First-principles data

PET-MAD-S 1.6 (machine-learned potential) run on BaPdLi2 (space group R-3m) finished: volume = 24.4 Å³/atom
WC run on Ca2Co3Au (space group R-3m) finished: volume = 16.3 Å³/atom
GGA-PBEsol run on CrRh4 (space group I4/m), +1% uniaxial strain along [100] finished: volume = 13.2 Å³/atom
MS-B86bl run on SrCuTeF (space group P4/nmm) finished: volume = 21.2 Å³/atom
PET-OMat-S (machine-learned potential) run on Cu2CdSiS4 (space group Pc) finished: volume = 19.6 Å³/atom; vs experimental value: Cu2CdSiS4 (Pmn21): volume 19.24 Å³/atom (diffraction)
r²SCAN run on Al4AsBi3 (space group R3m) finished: volume = 29.7 Å³/atom
GGA-PBEsol run on Ta2Co2Ir3Rh (space group Fmmm) finished: volume = 13.7 Å³/atom
r²SCAN run on AlB2-type TiB2 (space group P6/mmm) finished: volume = 8.5 Å³/atom; vs experimental value: volume 8.55 Å³/atom (diffraction)
OFR2 run on Ta2GeP (space group Pc) finished: volume = 16.5 Å³/atom
GGA-PBEsol run on zinc-blende CdSe (space group F-43m), -1.5% uniaxial strain along [111] finished: volume = 28.1 Å³/atom; vs experimental value: unstrained CdSe (P63mc): volume 28.05 Å³/atom (diffraction)
PET-OMAD-S (machine-learned potential) run on LiZnSeCl (space group R3m) finished: volume = 21.8 Å³/atom
PET-OMAD-S+D3(BJ) (machine-learned potential) run on aluminum monoselenide (space group R-3m) finished: volume = 23.4 Å³/atom
HSE run on La2Co3Ge (space group R-3m) finished: volume = 16.7 Å³/atom
r²SCAN run on Mg3Hg4S5Se2 (space group R3m) finished: volume = 25.6 Å³/atom
MACE-MPA-0 (machine-learned potential) run on TaVGe (space group I4/mmm) finished: volume = 15.3 Å³/atom
GGA-PBEsol run on ordered In0.75Ga0.25S (space group Pm) finished: volume = 22.2 Å³/atom